Crystal & Space group & Theory & Remark & Average volume per atom [Å^3/atom] & experiment \\
\hline
MgLaCu$_{2}$Ga$_{2}$ & P-3m1, trigonal & r²SCAN & - & 18.8 & - \\
Hf3AlC & Cmcm & GGA-PBEsol & - & 17.0 & - \\
CdSnAs2 & Fdd2 & GGA-PBEsol & - & 27.9 & - \\
CaRhZn2 & Cmcm & PET-OMat-S (machine-learned potential) & - & 19.3 & - \\
TiAgAl$_{5}$ & Cm, monoclinic & EAM (force field) & - & 16.9 & - \\
ZrTiTa$_{12}$W$_{2}$ & Fm-3, cubic & GGA-PBEsol & - & 17.9 & - \\
Hf$_{2}$AlN & R-3m, rhombohedral & GGA-PBEsol & - & 15.4 & - \\
Ti$_{9}$Al$_{3}$C$_{2}$N & P-3m1, trigonal & GGA-PBEsol & - & 14.0 & - \\
MoW$_{2}$VSe$_{5}$Te$_{3}$ & Pm, monoclinic & rev-vdW-DF2 & - & 22.4 & - \\
Pd$_{2}$CoNi$_{3}$Sn$_{8}$ & P1, triclinic & GGA-PBEsol & - & 18.4 & - \\
Pb$_{4}$S$_{2}$SeTe & R-3m, rhombohedral & r²SCAN & - & 29.2 & - \\
La$_{3}$Al$_{2}$Sn$_{2}$ & Immm, orthorhombic & PET-OMAD-S (machine-learned potential) & - & 28.1 & - \\
SrPdCuAsSb & P4/nmm, tetragonal & GGA-PBEsol & - & 20.5 & - \\
Hf$_{2}$TiS$_{4}$Se$_{2}$ & C2/m, monoclinic & HSE06+D3 & - & 22.6 & - \\
Cd3Se2S & F222 & GGA-PBEsol & doubtful: it relaxed to a cell whose proportions differ from the given one's by over 8% & 27.1 & - \\
Fe$_{2}$Co$_{5}$RuGa$_{8}$ & I4/mmm, tetragonal & GGA-PBEsol & - & 11.7 & - \\
SnTe & Fmmm, orthorhombic & vdW-DF & - & 38.5 & SnTe (Fm-3m): volume = 31.55 Å³/atom (diffraction) \\
Cu$_{3}$AuIn$_{5}$Sn$_{3}$ & Cm, monoclinic & HSE & - & 22.3 & - \\
Ba$_{4}$Zn$_{2}$PNAs$_{2}$ & Pm, monoclinic & PBEsol+D3(BJ) & - & 26.7 & - \\
Na$_{2}$LiSc$_{6}$Nb$_{3}$N$_{12}$ & Fmm2, orthorhombic & r²SCAN & - & 11.3 & - \\
K2HfHF5 & Amm2 & r²SCAN & - & 13.2 & - \\
Sr2Ca2SiGe & Imma & GGA-PBEsol & - & 30.4 & - \\
Ta$_{4}$HfV$_{3}$C$_{6}$ & P1, triclinic & GGA-PBEsol & - & 11.6 & - \\
tetragonal zircon BiVO$_{4}$ & I4$_{1}$/amd, tetragonal & rVV10 & - & 14.8 & volume = 14.63 Å³/atom (diffraction) \\